Computed values

Calculations on Cs2FeO4Ti in I-4 with r2SCAN+U yield a max. atomic moment of 3.31 μ_B, a Js of 0.00 T and an energy of the lowest non-ferromagnetic order relative to the ferromagnetic state of -1.1 meV per magnetic atom. Calculations on B2Fe3Th in P6/mmm with r2SCAN yield an average volume per atom of 12.2 Å³/atom. Calculations on Sr2GaTaO6 (strontium gallium tantalate) in I4/m with HSE06 yield a calculated minimum direct band gap of 5.70 eV. Calculations on Br5FK2V2 in P21 with r2SCAN yield a calculated minimum direct band gap of 2.44 eV. Calculations on P2S2Se in P43212 with HSE06 yield a calculated minimum direct band gap of 2.82 eV. With r2SCAN, we obtain for Cs2LaO6Re in Fm-3m a calculated minimum direct band gap of 2.10 eV. Calculations on CuKTe in P4/nmm with r2SCAN yield an average volume per atom of 27.1 Å³/atom. In the lab, CuKTe (P63/mmc) shows a volume of 28.57 Å³/atom (diffraction). Calculations on ThNCl (thorium nitride chloride) in P4/nmm with HSE06+D3 yield a calculated minimum direct band gap of 3.89 eV, a ρ of 8.37 g/cm3 and an E_hull (compound itself excluded from the hull) of -317 meV per atom. Calculations on Br3K3Mg4Se4 in Pmc21 with r2SCANh yield a calculated minimum direct band gap of 3.98 eV, a ρ of 3.05 g/cm3 and an E_hull (compound itself excluded from the hull) of 39 meV per atom. Calculations on Re5S2Ta8W3 in P4mm with r2SCAN yield a net magnetization of 0.00 μB per atom. Calculations on InNp2Pt2 in P4/mbm with r2SCAN yield a ρ of 14.28 g/cm3, an E_hull (compound itself excluded from the hull) of 40 meV per atom, a cohesive energy of 5.43 eV atom⁻¹ and a DOS at the Fermi level of 0.91 per eV per atom. Calculations on CuGaTe4Zn2 in I-42m with HSE06 yield a calculated minimum direct band gap of 1.68 eV and a ρ of 5.67 g/cm3.